Calculated properties

formula	symmetry	system	functional	remark	result	experiment
theta-aluminum oxide	-	(001) surface, film thickness 16.5 Å	DFT (LDA)	-	calculated band gap 2.6 eV	bulk Al2O3 (θ, C2/m): band gap = 7.4 eV
Ru2Ni2SnGeSi2	Pm	-	SevenNet-l3i5 (machine-learned potential)	doubtful: it relaxed to a cell whose proportions differ from the given one's by over 8%	volume 15 Å³ per atom	-
cubic Cr$_4$MgCoO$_8$	F$\bar{4}$3m, cubic	O-site N (next to 1 Co and 3 Cr), N doping level: 6.25%	DFT-r2SCAN	not the ground state	net spin moment of the cell 29 μB; largest spin moment on one atom 2.909 μB	-
wurtzite GaN	P63mc	(10-10) surface, 5.5 Å film	DFT-r2SCAN	doubtful: it includes the strain energy of another functional's geometry	surface energy 1.9 J/m²	-
B2 RuSc	Pm$\bar{3}$m, cubic	-	DFT-PBE	-	Poisson's ratio (Hill average) 0.330; longitudinal speed of sound in a polycrystal 5.469 km/s; transverse speed of sound in a polycrystal 2.756 km/s; elastic Debye temperature 360.4 K	-
cristobalite-like germanium diselenide	I$\bar{4}$2d, tetragonal	(110) surface, film thickness 8.2 Å	DFT-PBEsol	-	mean distance to the nearest neighbour 2.298 Å; distance between the film's outermost nuclei 8.004 Å; shortest distance between two atoms 2.165 Å	-
tetragonal Al$_2$NiMn	P4/mmm, tetragonal	-	DFT (LDA)	-	net moment 0.5 μB per atom	Ni0.5Mn0.5Al (alloy, Pm-3m): saturation moment per atom = 0.385 μB (4 K, vibrating sample magnetometry)
tetragonal Mn$_2$LaSi$_2$	I4/mmm, tetragonal	(101) surface, film thickness 7.5 Å	DFT-PBE	-	work function 4.4 eV	-
rhombohedral GeBi$_2$Te$_4$	R$\bar{3}$m, rhombohedral	-	LDA (VWN)	-	calculated smallest direct gap 0.490 eV	band gap = 0.2 eV (0 K)
trigonal Pt$_3$TeSe$_5$	P3m1, trigonal	-	DFT (LDA)	doubtful: the average over energy may be far from the value at the Fermi level itself, and can even change the other way	density of states within about 0.4 eV of the Fermi level 0.287 states/eV per atom	-
tetragonal TaVGeSi$_3$	P4mm, tetragonal	-	MACE-MPA-0 (machine-learned potential)	-	volume 14 Å³ per atom	-
hexagonal ZnMgSe$_2$	P6$_3$mc, hexagonal	-	PBE+D3(BJ)	-	hole mass (harmonic mean over directions) 0.355 m_e	-
ilmenite-type LiNbO3	R-3	(0001) surface, 18.9 Å film	B3LYP+D3(BJ)-ATM	-	calculated smallest direct gap 5.847 eV	bulk LiNbO3 (R3c): smallest direct gap = 3.8 eV (single crystal, optical absorption)
GaB3SbP3	R3m	-	DFT-PBEsol	-	highest zone-centre vibration of the computed cell 691.0 cm⁻¹; energy of mixing from GaB3P4 and GaB3Sb4 in the P-43m structure 91.20 meV/atom	-
rhombohedral Pb$_4$S$_3$Se	R$\bar{3}$m, rhombohedral	(11$\bar{2}$0) surface, film thickness 4.2 Å	DFT-PBEsol	-	calculated smallest direct gap 1.750 eV	-
wurtzite SiGe	P6$_3$mc, hexagonal	neutral vacancy on the Si sublattice, 36-site supercell, μ_Ge at the Ge-rich limit	DFT (LDA)	doubtful: it includes the strain energy of another functional's geometry	defect formation energy 2.8 eV	-